1. LaGeSn (space group I-4m2), (100) surface, 4.3 Å film: DFT-r2SCAN density of states N(E) averaged over approximately E_F ± 0.2 eV 0.529 states/eV per atom
2. rutile CrO2: DFT-r2SCAN density of states N(E) averaged over approximately E_F ± 0.2 eV 0.167 states/eV per atom, spin polarization around the Fermi energy 100 %, largest single-site spin moment (m_max) 2.242 Bohr magnetons
3. Li5Sn2 (space group R-3m): PBE+SOC density of states N(E) averaged over approximately E_F ± 0.2 eV 0.178 states/eV per atom
4. WMo4 (space group Fmmm), (010) surface, 8.9 Å film: DFT-PBEsol density of states N(E) averaged over approximately E_F ± 0.2 eV 0.915 states/eV per atom
5. Ag3Zn(111) surface (space group Pm-3m), 6.9 Å thick layer: DFT-PBEsol density of states N(E) averaged over approximately E_F ± 0.2 eV 0.326 states/eV per atom
6. NiCdSb4(001) surface (space group P2_1/c), 6.6 Å thick layer: DFT-PBE (remark: doubtful) density of states N(E) averaged over approximately E_F ± 0.2 eV 0.516 states/eV per atom
7. CoNiSi2 (space group Pmc21), (010) surface, 17.5 Å film: DFT-PBE density of states N(E) averaged over approximately E_F ± 0.2 eV 0.431 states/eV per atom
8. CoNiAs2 (space group P-3m1): DFT-PBEsol density of states N(E) averaged over approximately E_F ± 0.2 eV 0.692 states/eV per atom, average Fermi velocity 4.283 10⁵ m/s
9. ordered Zr0.5Ti0.5N(10-10) surface (space group R-3m), 3.6 Å thick layer: DFT-PBE density of states N(E) averaged over approximately E_F ± 0.2 eV 0.713 states/eV per atom
10. MoAlSi(0001) surface (space group P3_212), 8.8 Å thick layer: DFT-PBEsol density of states N(E) averaged over approximately E_F ± 0.2 eV 0.656 states/eV per atom
11. Nb2SC(010) surface (space group Imm2), 9.5 Å thick layer: BLYP density of states N(E) averaged over approximately E_F ± 0.2 eV 0.614 states/eV per atom
12. CoAg(11-20) surface (space group R-3m), 8.1 Å thick layer: revPBE density of states N(E) averaged over approximately E_F ± 0.2 eV 1.111 states/eV per atom, spin polarization around the Fermi energy -67.53 %, largest single-site spin moment (m_max) 1.917 Bohr magnetons
13. WC-type NbN(11-20) surface (space group P-6m2), 5.9 Å thick layer: DFT-PBE density of states N(E) averaged over approximately E_F ± 0.2 eV 0.619 states/eV per atom
14. K (space group Im-3m): DFT-PBEsol density of states N(E) averaged over approximately E_F ± 0.2 eV 0.727 states/eV per atom, average Fermi velocity 8.380 10⁵ m/s
15. CdAl4 (space group R-3m): DFT-PBE density of states N(E) averaged over approximately E_F ± 0.2 eV 0.426 states/eV per atom
16. Ir, (001)-cut slab, thickness ~10 Å, Co replacing the outermost Ir atoms: vdW-DF density of states N(E) averaged over approximately E_F ± 0.2 eV 1.330 states/eV per atom, spin polarization around the Fermi energy -44.26 %, largest single-site spin moment (m_max) 1.799 Bohr magnetons
17. IrO2, (001)-cut slab, slab thickness of about 10 Å: DFT-PBEsol density of states N(E) averaged over approximately E_F ± 0.2 eV 0.653 states/eV per atom
18. Hf3Zr2TiN6 (space group C2/m), (100) surface, 14.2 Å film: DFT-r2SCAN density of states N(E) averaged over approximately E_F ± 0.2 eV 0.440 states/eV per atom
19. fluorite-type CoSi2 (space group Fm-3m), (111) surface, 15.5 Å film: DFT (LDA) density of states N(E) averaged over approximately E_F ± 0.2 eV 0.475 states/eV per atom
20. SrMgScCd, (110)-cut slab, thickness ~8 Å, Ca replacing the outermost Sr atoms: DFT-PBEsol density of states N(E) averaged over approximately E_F ± 0.2 eV 1.197 states/eV per atom
21. Mo, (001) film, about 11 Å thick, with Ta for the outermost Mo: DFT (LDA) density of states N(E) averaged over approximately E_F ± 0.2 eV 0.979 states/eV per atom
22. YCu, (110) film, about 7 Å thick: DFT-PBE density of states N(E) averaged over approximately E_F ± 0.2 eV 0.913 states/eV per atom
23. SrMn2As2 (space group P-3m1): DFT-PBE (remark: not the ground state) density of states N(E) averaged over approximately E_F ± 0.2 eV 0.737 states/eV per atom, spin polarization around the Fermi energy -13.06 %, largest single-site spin moment (m_max) 2.813 Bohr magnetons; vs experiment: SrMn2As2 (trigonal CaAl2Si2-type, P-3m1): ordered moment 3.6 μB (for Mn, neutron diffraction)
24. Zr2CN (space group P4/mmm): DFT (LDA) density of states N(E) averaged over approximately E_F ± 0.2 eV 0.249 states/eV per atom, average Fermi velocity 8.090 10⁵ m/s
25. CoFe(110) surface (space group Pm-3m), 7.9 Å thick layer: DFT-PBE density of states N(E) averaged over approximately E_F ± 0.2 eV 0.658 states/eV per atom, spin polarization around the Fermi energy -54.11 %, largest single-site spin moment (m_max) 2.846 Bohr magnetons
26. PtTe (space group R-3m), freestanding sheet, 1-layer slab: PBE+D3(BJ) density of states N(E) averaged over approximately E_F ± 0.2 eV 0.588 states/eV per atom
27. WMoSi4 (space group C2/m), (100) surface, 7.9 Å film: DFT-PBEsol density of states N(E) averaged over approximately E_F ± 0.2 eV 0.571 states/eV per atom
28. MnFeSe2 (space group P-3m1), (11-20) surface, 7.6 Å film: DFT-PBE density of states N(E) averaged over approximately E_F ± 0.2 eV 0.951 states/eV per atom, spin polarization around the Fermi energy -0.62 %, largest single-site spin moment (m_max) 3.760 Bohr magnetons
29. CoPtSi2(010) surface (space group Pmc2_1), 5.9 Å thick layer: DFT-r2SCAN density of states N(E) averaged over approximately E_F ± 0.2 eV 0.448 states/eV per atom
30. face-centered cubic Zr(111) surface, 12.9 Å thick layer: DFT-PBE density of states N(E) averaged over approximately E_F ± 0.2 eV 1.494 states/eV per atom
31. Fe3Ge, (111) film, about 8 Å thick, with Ni for the outermost Fe: DFT-PBEsol density of states N(E) averaged over approximately E_F ± 0.2 eV 1.106 states/eV per atom, spin polarization around the Fermi energy -67.70 %, largest single-site spin moment (m_max) 2.119 Bohr magnetons
32. NiAs-type CrSb(10-10) surface, 13.5 Å thick layer: DFT (LDA) (remark: doubtful) density of states N(E) averaged over approximately E_F ± 0.2 eV 0.738 states/eV per atom